Calculated properties

DFT (r2SCAN) gives InGa2P3 in Cmc2_1, No. 36 (ε_biax = +2.4% in the (100) plane, all other strains zero) (remark: doubtful) a low-frequency dielectric constant of 12.4.
DFT (PBEsol) gives Ba3Be3As2PH3 in R3, No. 146 a low-frequency dielectric constant of 14.7.
Experiment gives unstrained CuAlSe2 (I-42d) a static permittivity of 8.28 (in the basal plane, polarised infrared reflectivity). DFT (PBEsol) gives chalcopyrite CuAlSe2 in I-42d (-1% biaxial strain in the (100) plane) (remark: doubtful) a low-frequency dielectric constant of 10.1.
DFT (PBEsol) predicts that Ba2CdH6 in P-3m1, No. 164 (remark: doubtful) has a low-frequency dielectric constant of 18.3.
DFT (PBEsol) predicts that InAl4P5 in Imm2 (+6.75% shear strain between [100] and [001]) (remark: doubtful) has a low-frequency dielectric constant of 11.3.
DFT (r2SCAN) predicts that Mg2Zn3Se4Te in Imm2 (at 8 GPa) has a low-frequency dielectric constant of 7.7.
DFT (r2SCAN) predicts that CdAgRhH6 in F-43m, No. 216 has a low-frequency dielectric constant of 33.6.
r2SCAN+D3(BJ) gives NaRa2O6I in Fm-3m a low-frequency dielectric constant of 11.2.